Calculated properties

1. LiInTe2 (space group R-3m), on the lattice of LiLuTe2: LDA (VWN) computed VBM–CBM gap 0.00 eV [measured: unstrained LiInTe2 (chalcopyrite, I-42d): band gap = 1.46 eV]
2. Cs2LiAlCl6 (space group Fm-3m), (111) plane strained biaxially by +0.75%: DD-r2SCANH computed VBM–CBM gap 7.31 eV
3. Fr2AgScBr2Cl4 (space group I4/mmm): PBE0 computed VBM–CBM gap 5.15 eV
4. TaMoAu2 (space group Pmmm): HSE06 hybrid DFT computed VBM–CBM gap 0.00 eV
5. V4C (space group I41/amd): optB88-vdW computed VBM–CBM gap 0.00 eV
6. ordered HfGa0.5Al1.5 (space group R-3m): HSE06 hybrid DFT computed VBM–CBM gap 0.00 eV
7. K2HfTeO6 (space group Fm-3m), +1.2% [001] uniaxial strain: B3PW91 computed VBM–CBM gap 4.39 eV
8. Hf6CNO (space group P312), -4.5% [1-100] uniaxial strain, lateral dimensions fixed: DFT-LDA computed VBM–CBM gap 0.00 eV
9. VNO (space group P21/c), with the lattice vectors of NbNO: MS0 computed VBM–CBM gap 0.78 eV
10. K2HOCl (space group P21/m): r2SCAN+D4 computed VBM–CBM gap 4.54 eV
11. CsCaP (space group P4/nmm): PBE0 computed VBM–CBM gap 3.21 eV
12. Y3Fe2Mg (space group P4/mmm): HSE06 hybrid DFT (remark: doubtful: it relaxed to a cell whose proportions differ from the given one's by over 8%) computed VBM–CBM gap 0.00 eV
13. In2Ga3P3Se3 (space group Pmm2): r2SCAN meta-GGA computed VBM–CBM gap 0.85 eV
14. K2BaSnI6 (space group R3): HSE06 hybrid DFT computed VBM–CBM gap 3.62 eV
15. Al2NP (space group Pmn21), (001) plane strained biaxially by -1%: HSE06 hybrid DFT computed VBM–CBM gap 1.10 eV
16. Hf2PdAl3 (space group R-3m), on the lattice of Hf2NiAl3: HSE06 hybrid DFT computed VBM–CBM gap 0.00 eV
17. TiTe2 (space group P63mc): HSE06+D3(BJ) computed VBM–CBM gap 0.00 eV [measured: TiTe2 (P-3m1): band gap = 0 eV (metallic, no gap)]
18. Heusler Co2MnSb (space group Fm-3m), under an applied pressure of 1.5 GPa: HSE06 hybrid DFT computed VBM–CBM gap 0.00 eV
19. CoGe2 (space group Cmce), (001) plane strained biaxially by -0.75%: r2SCAN+SOC computed VBM–CBM gap 0.00 eV [measured: unstrained CoGe2 (phase not stated): band gap = 0 eV (metallic, no gap)]
20. Ba3SrAg4Se6 (space group Cm), (100) plane strained biaxially by -1%: HSE06 hybrid DFT computed VBM–CBM gap 1.98 eV
21. Mg2Si2AsP3 (space group C2): DFT (PBEsol) computed VBM–CBM gap 1.10 eV
22. FrNbN2 (space group Fd-3m): M08-SO computed VBM–CBM gap 4.71 eV
23. NbWSe3Te (space group P3m1): rVV10 computed VBM–CBM gap 0.00 eV
24. Hf2MnPd (space group Fm-3m): HISS computed VBM–CBM gap 0.00 eV
25. K2Li4LaAcAs4 (space group C2/m), -0.5% biaxial strain in the (001) plane: r2SCAN meta-GGA computed VBM–CBM gap 1.30 eV
26. Ga2BiSbSe8 (space group Cmmm): DFT (PBEsol) computed VBM–CBM gap 0.00 eV
27. CdMg2SSe2 (space group Imm2): PBE0-1/3 computed VBM–CBM gap 4.30 eV
28. TeSe3O8 (space group Ama2), -1% [010] uniaxial strain: rVV10 computed VBM–CBM gap 2.75 eV
29. Zr3NiN (space group Cmcm): DFT-LDA computed VBM–CBM gap 0.00 eV
30. ordered AlAs0.5P0.5 (space group P-4m2): mBEEF computed VBM–CBM gap 1.80 eV
31. Cs3Bi3Te2SSe3 (space group Cm): optB88-vdW computed VBM–CBM gap 1.01 eV
32. BSe (space group P-3m1), with the lattice vectors of BS: GW (G0W0 from HSE06) computed VBM–CBM gap 3.04 eV